First-principles data

We ran DFT-PBEsol on a 2D form of CoCrS₂Cl₂ and found that its largest spin moment on one atom is 2.610 μB. When Ti₂CoCu [P4/mmm] ((100) in-plane biaxial strain of -0.5%) is calculated with DFT-PBEsol (remark: doubtful), the largest spin moment on one atom is 0.385 μB. When CuAlCr₄S₈ [F-43m] is calculated with DFT (LDA), the largest spin moment on one atom is 3.006 μB. Measurements on it find an ordered moment of 2.2 μB (for Cr, 2 K, powder neutron diffraction). When a sheet of MnBi2Te4 is calculated with DFT-r2SCAN, the largest spin moment on one atom is 4.331 μB.